Simulation summary

Crystal; Space group; Case; Functional; Calculated electronic band gap [eV]; experiment
hexagonal ordered W₀.₅Mo₀.₅S₂; #187; -; PBE+D3(BJ); 0.8; W0.5Mo0.5S2 (alloy, P63/mmc): band gap 1.4 eV (photoluminescence at ambient conditions)
cubic ordered Cs₀.₅Rb₀.₅AlCl₃; #216; -; PBEsol; 1.7; -
diopside (CaMgSi2O6); C2/c; -2% biaxial strain in the (001) plane; HSE06@PBE; 7.4; -
monoclinic Y₂GeSiO₇; #8; +0.75% uniaxial strain along [001]; HSE06@PBE; 6.2; -
Li3Ag2F5; Immm; -0.8% biaxial strain in the (001) plane; PBEsol; 0.8; -
monoclinic Ti₂HfO₅; #8; -1.2% biaxial strain in the (001) plane; PBEsol; 0.0; -
rhombohedral PtIrCu₂; #160; -; PBE; 0.0; -
hexagonal ordered AlIn₀.₅Ga₀.₅O₃; #187; on the lattice of Sc2InGaO6; r²SCAN0; 4.0; -
wolframite-type nickel tungstate; -; -1.5% uniaxial strain along [001]; PBEsol+U; 2.4; NiWO4 (P2/c): optical gap 3.0 eV (from a Tauc plot that assumes an indirect gap, at room temperature, by optical absorption, on a platelet of compacted powder)
tetragonal KO₄Br; #88; -; HSE06@PBE; 5.1; -
SnAsGe2; Pmm2; at 8 GPa; PBE; 0.0; -
MgCdZn2S4; P3m1; +1% biaxial strain in the (0001) plane; mBJ; 3.4; -
trigonal InAl₅N₆; #156; -; HSE06@PBE; 2.6; -
rhombohedral ordered Sn₀.₂Si₀.₈; #160; -0.75% biaxial strain in the (0001) plane; WC; 0.0; -
hexagonal ordered GaTe₀.₅Se₀.₅; #187; P-6m2 order with 30% unlike pairs; HSE06@PBE; 0.7; GaTe0.5Se0.5 (alloy, monoclinic, C2/m): band gap 1.8 eV (nanostructure, photoluminescence)
BaZrPt4; F-43m; -; rSCAN; 0.0; -
monoclinic ordered Ga₀.₇₅Al₀.₂₅N; #8; -; PBE0@PBE; 4.4; Ga0.75Al0.25N (alloy): optical gap 4.2 eV (film, nanostructure, 10 K, approximate absorption edge, waveguide layer in GaN quantum dot heterostructure, photoluminescence excitation)
orthorhombic In₄Al₂B₂Sb₃As₅; #38; -; PBEsol; 0.0; -
SiTe2; P-3m1; on the lattice of VTe2; PBE+D3(BJ); 0.0; -
monoclinic IrNi₃Si₄; #6; -; TPSS; 0.0; -
rhombohedral cesium germanium bromide; #160; on the lattice of CsGeCl3; GW (G0W0 from PBE); 1.4; -
orthorhombic CoPtNi; #44; +0.75% uniaxial strain along [100]; vdW-DF-cx; 0.0; -
zinc blende tin carbide; -; at 12 GPa; PBE; 1.1; -
TaNbO5; C2/m; -3.6% uniaxial strain along [010]; HSE06@PBE; 4.1; -
rhombohedral Sc₃GaO₆; #155; R32 order with 50% unlike pairs; LDA; 3.8; -
rhombohedral zinc silicon nitride (ZnSiN₂); #166; -; HSE06@PBE; 3.6; -
trigonal ordered In₀.₇₅Ga₀.₂₅Se₀.₇₅S₀.₂₅; #156; -; GW (G0W0 from PBEsol); 1.0; -
RuCoCdAl; P4mm; -; optB88-vdW; 0.0; -
Li2MgSb2O7; I4/mmm; at 9 GPa; PBE; 1.4; -
rock salt aluminum nitride; -; -; GW (G0W0 from PBE); 6.0; AlN (2H, P63mc): band gap 6.2 eV (300 K)
cubic BaCuInH₆; #216; -; PBEsol; 0.0; -
Ru6CoNiSi4; Pm; -; r2SCAN; 0.0; -